Calculations on Cu2SO3 [P21/c, No. 14] (biaxially strained by -0.8% in the (010) plane) with DFT (PBEsol) yield a threshold energy for strong absorption (10 per micrometer) of 2.178 eV, a 589 nm reflectivity of 24.64 %, a refractive index at 589 nm of 2.911, an absorption index k at 589 nm of 0.395, a refractive index at 193 nm of 1.867 and an absorption index k at 193 nm of 0.857.
With DFT (PBEsol), we obtain for Sr2AlTaO6 [P4/mmm, No. 123] (P4/mmm-type order, 33% pairs of dissimilar atoms) a threshold energy for strong absorption (10 per micrometer) of 3.548 eV, a 589 nm reflectivity of 15.36 %, a refractive index at 589 nm of 2.289, an absorption index k at 589 nm of 0.000, a refractive index at 193 nm of 2.128 and an absorption index k at 193 nm of 0.672.
With M11, we obtain for β-AgBiSe2 (under an applied pressure of 3 GPa) a threshold energy for strong absorption (10 per micrometer) of 5.729 eV, a 589 nm reflectivity of 26.34 %, a refractive index at 589 nm of 3.108, an absorption index k at 589 nm of 0.000, a refractive index at 193 nm of 6.702 and an absorption index k at 193 nm of 2.805.
Calculations on AgBC4N4 [P-43m, No. 215] (biaxially strained by -0.8% in the (001) plane) with hybrid DFT (HSE06) yield a threshold energy for strong absorption (10 per micrometer) of 6.111 eV, a 589 nm reflectivity of 4.657 %, a refractive index at 589 nm of 1.550, an absorption index k at 589 nm of 0.000, a refractive index at 193 nm of 1.886 and an absorption index k at 193 nm of 0.465.
With DFT (r2SCAN), we obtain for Zr2N2Te [Immm] (+1% biaxial strain in the (001) plane) a threshold energy for strong absorption (10 per micrometer) of 2.541 eV, a 589 nm reflectivity of 31.74 %, a refractive index at 589 nm of 3.578, an absorption index k at 589 nm of 0.080, a refractive index at 193 nm of 2.096 and an absorption index k at 193 nm of 1.405.
Calculations on Fr2NiF6 [Fm-3m, No. 225] with hybrid DFT (HSE06) yield a threshold energy for strong absorption (10 per micrometer) of 4.635 eV, a 589 nm reflectivity of 5.217 %, a refractive index at 589 nm of 1.592, an absorption index k at 589 nm of 0.000, a refractive index at 193 nm of 2.242 and an absorption index k at 193 nm of 1.016.
Calculations on Pb2Hf2ZrO8 [C2/m, No. 12] (under an applied pressure of 5 GPa) with DFT (r2SCAN) yield a threshold energy for strong absorption (10 per micrometer) of 4.276 eV, a 589 nm reflectivity of 14.64 %, a refractive index at 589 nm of 2.239, an absorption index k at 589 nm of 0.000, a refractive index at 193 nm of 2.606 and an absorption index k at 193 nm of 1.329.
Calculations on MoPF6 [R-3, No. 148] with r2SCAN50 yield a threshold energy for strong absorption (10 per micrometer) of 7.676 eV, a 589 nm reflectivity of 5.388 %, a refractive index at 589 nm of 1.605, an absorption index k at 589 nm of 0.000, a refractive index at 193 nm of 1.786 and an absorption index k at 193 nm of 0.000.
With mBJ, we obtain for Na2Li2TiS2O2 [C2/m, No. 12] (under an applied pressure of 16 GPa) a threshold energy for strong absorption (10 per micrometer) of 2.144 eV, a 589 nm reflectivity of 23.72 %, a refractive index at 589 nm of 2.836, an absorption index k at 589 nm of 0.397, a refractive index at 193 nm of 1.969 and an absorption index k at 193 nm of 0.953.
With AK13, we obtain for InWN3 [Pmc21] (+3% biaxial strain in the (001) plane) a threshold energy for strong absorption (10 per micrometer) of 2.164 eV, a 589 nm reflectivity of 36.56 %, a refractive index at 589 nm of 4.013, an absorption index k at 589 nm of 0.414, a refractive index at 193 nm of 1.865 and an absorption index k at 193 nm of 1.631.
With MS2, we obtain for SrCuSeF [P4/nmm, No. 129] ((001)-plane biaxial strain: +1.5%, cell clamped out of plane) a threshold energy for strong absorption (10 per micrometer) of 2.743 eV, a 589 nm reflectivity of 21.80 %, a refractive index at 589 nm of 2.737, an absorption index k at 589 nm of 0.188, a refractive index at 193 nm of 2.252 and an absorption index k at 193 nm of 2.009.
Calculations on rhombohedral PbZrO3 [R3c, No. 161] with DFT (r2SCAN) yield a threshold energy for strong absorption (10 per micrometer) of 4.253 eV, a 589 nm reflectivity of 17.87 %, a refractive index at 589 nm of 2.465, an absorption index k at 589 nm of 0.000, a refractive index at 193 nm of 2.564 and an absorption index k at 193 nm of 1.953. Experimentally, PbZrO3 (Pbam) has a refractive index of 2.16 (at 589 nm, least principal value).
With hybrid DFT (HSE06), we obtain for GeS [Amm2, No. 38] (in the unit cell of SnS) a threshold energy for strong absorption (10 per micrometer) of 1.808 eV, a 589 nm reflectivity of 32.84 %, a refractive index at 589 nm of 3.556, an absorption index k at 589 nm of 0.651, a refractive index at 193 nm of 1.532 and an absorption index k at 193 nm of 2.354. Measurements on unstrained GeS (Pnma) find a refractive index of 3.48 (at 589 nm).
Calculations on BaNbSbO6 [P312, No. 149] with hybrid DFT (HSE06) yield a threshold energy for strong absorption (10 per micrometer) of 5.210 eV, a 589 nm reflectivity of 10.11 %, a refractive index at 589 nm of 1.933, an absorption index k at 589 nm of 0.000, a refractive index at 193 nm of 2.297 and an absorption index k at 193 nm of 1.068.
With DFT (r2SCAN), we obtain for high-temperature BaSiO3 (biaxially strained by +2.4% in the (001) plane) a threshold energy for strong absorption (10 per micrometer) of 6.398 eV, a 589 nm reflectivity of 6.906 %, a refractive index at 589 nm of 1.713, an absorption index k at 589 nm of 0.000, a refractive index at 193 nm of 2.155 and an absorption index k at 193 nm of 0.158. Experiment gives unstrained BaSiO3 (P212121) a refractive index of 1.67.
Calculations on CaTiPb2O6 [F-43m, No. 216] with OFR2 yield a threshold energy for strong absorption (10 per micrometer) of 3.216 eV, a 589 nm reflectivity of 22.32 %, a refractive index at 589 nm of 2.791, an absorption index k at 589 nm of 0.000, a refractive index at 193 nm of 2.000 and an absorption index k at 193 nm of 1.579.
Calculations on Na3SF [Pm-3m] with DSH yield a threshold energy for strong absorption (10 per micrometer) of 5.426 eV, a 589 nm reflectivity of 6.984 %, a refractive index at 589 nm of 1.718, an absorption index k at 589 nm of 0.000, a refractive index at 193 nm of 2.198 and an absorption index k at 193 nm of 0.378.
With evGW@r2SCAN, we obtain for pyrite-type TiO2 [Pa-3, No. 205] a threshold energy for strong absorption (10 per micrometer) of 3.761 eV, a 589 nm reflectivity of 22.50 %, a refractive index at 589 nm of 2.805, an absorption index k at 589 nm of 0.000, a refractive index at 193 nm of 1.959 and an absorption index k at 193 nm of 1.283. Experiment gives TiO2 (phase not stated) a refractive index of 2.7 (at 632 nm, 298 K).
Calculations on Pb2SnHf3O9 [Cmmm, No. 65] (in the unit cell of Pb2SnTi3O9) with evGW@r2SCAN yield a threshold energy for strong absorption (10 per micrometer) of 3.838 eV, a 589 nm reflectivity of 19.59 %, a refractive index at 589 nm of 2.588, an absorption index k at 589 nm of 0.000, a refractive index at 193 nm of 2.526 and an absorption index k at 193 nm of 1.434.
Calculations on HfPtS3Te [P3m1] (+4.5% uniaxial strain along [0001], other dimensions held) with r2SCAN+rVV10 yield a threshold energy for strong absorption (10 per micrometer) of 1.480 eV, a 589 nm reflectivity of 35.60 %, a refractive index at 589 nm of 3.399, an absorption index k at 589 nm of 1.327, a refractive index at 193 nm of 2.347 and an absorption index k at 193 nm of 1.975.
Calculations on 2H-WSe2 (strained +1.12% in shear between [1-100] and [11-20]) with mTASK yield a threshold energy for strong absorption (10 per micrometer) of 1.856 eV, a 589 nm reflectivity of 33.37 %, a refractive index at 589 nm of 3.656, an absorption index k at 589 nm of 0.518, a refractive index at 193 nm of 2.418 and an absorption index k at 193 nm of 2.320. Experiment gives unstrained WSe2 (P63/mmc) a refractive index of 4.5 (at 589 nm, only one index listed).
Calculations on BaZn2As2 [P-3m1, No. 164] with TPSSh yield a threshold energy for strong absorption (10 per micrometer) of 1.986 eV, a 589 nm reflectivity of 40.16 %, a refractive index at 589 nm of 4.317, an absorption index k at 589 nm of 0.765, a refractive index at 193 nm of 1.427 and an absorption index k at 193 nm of 2.428.
With DFT (PBEsol), we obtain for BaSrP2O6 [Cm, No. 8] a threshold energy for strong absorption (10 per micrometer) of 1.581 eV, a 589 nm reflectivity of 23.31 %, a refractive index at 589 nm of 1.478, an absorption index k at 589 nm of 1.253, a refractive index at 193 nm of 2.041 and an absorption index k at 193 nm of 0.358.
Calculations on AgGaOS [P21/c, No. 14] with HSE03 yield a threshold energy for strong absorption (10 per micrometer) of 3.397 eV, a 589 nm reflectivity of 18.50 %, a refractive index at 589 nm of 2.506, an absorption index k at 589 nm of 0.088, a refractive index at 193 nm of 2.436 and an absorption index k at 193 nm of 1.515.
With MN15, we obtain for tetragonal BiOBr [P4/nmm, No. 129] (biaxially strained by -3% in the (001) plane) a threshold energy for strong absorption (10 per micrometer) of 6.083 eV, a 589 nm reflectivity of 15.02 %, a refractive index at 589 nm of 2.266, an absorption index k at 589 nm of 0.000, a refractive index at 193 nm of 3.661 and an absorption index k at 193 nm of 0.799. When BiOBr (layered BiOBr, P4/nmm) is measured, the refractive index is 2.2 (nanostructure, at 1550 nm, in the basal plane, spectral ellipsometry).
Calculations on InGaCl6 [C2, No. 5] with evGW@r2SCAN yield a threshold energy for strong absorption (10 per micrometer) of 7.435 eV, a 589 nm reflectivity of 7.308 %, a refractive index at 589 nm of 1.741, an absorption index k at 589 nm of 0.000, a refractive index at 193 nm of 1.992 and an absorption index k at 193 nm of 0.000.
With hybrid DFT (HSE06), we obtain for Cs2MgZnAg2S4 [C222, No. 21] a threshold energy for strong absorption (10 per micrometer) of 4.172 eV, a 589 nm reflectivity of 12.98 %, a refractive index at 589 nm of 2.126, an absorption index k at 589 nm of 0.000, a refractive index at 193 nm of 2.141 and an absorption index k at 193 nm of 1.503.
With hybrid DFT (HSE06), we obtain for AgInOS [P21/c, No. 14] a threshold energy for strong absorption (10 per micrometer) of 2.859 eV, a 589 nm reflectivity of 21.05 %, a refractive index at 589 nm of 2.648, an absorption index k at 589 nm of 0.328, a refractive index at 193 nm of 2.027 and an absorption index k at 193 nm of 1.606.
Calculations on RbVBr6 [F-43m, No. 216] with DFT (r2SCAN) yield a threshold energy for strong absorption (10 per micrometer) of 0.972 eV, a 589 nm reflectivity of 6.817 %, a refractive index at 589 nm of 1.238, an absorption index k at 589 nm of 0.553, a refractive index at 193 nm of 1.482 and an absorption index k at 193 nm of 0.068.
Calculations on RbLiGeF6 [P312] (+2% biaxial strain in the (11-20) plane) with hybrid DFT (HSE06) yield a threshold energy for strong absorption (10 per micrometer) of 9.447 eV, a 589 nm reflectivity of 2.019 %, a refractive index at 589 nm of 1.331, an absorption index k at 589 nm of 0.000, a refractive index at 193 nm of 1.384 and an absorption index k at 193 nm of 0.000.
Calculations on Hf2SnS5Se [P3m1, No. 156] with HSE06+D3(BJ) yield a threshold energy for strong absorption (10 per micrometer) of 2.637 eV, a 589 nm reflectivity of 26.90 %, a refractive index at 589 nm of 3.155, an absorption index k at 589 nm of 0.001, a refractive index at 193 nm of 2.668 and an absorption index k at 193 nm of 1.839.
With DFT (r2SCAN), we obtain for reidite (ZrSiO4) [I41/a] (at 8 GPa) a threshold energy for strong absorption (10 per micrometer) of 5.064 eV, a 589 nm reflectivity of 12.11 %, a refractive index at 589 nm of 2.067, an absorption index k at 589 nm of 0.000, a refractive index at 193 nm of 2.674 and an absorption index k at 193 nm of 0.403. Experimentally, ZrSiO4 (zircon, I41/amd) at ambient pressure has a refractive index of 1.93 (at 589 nm, single value listed).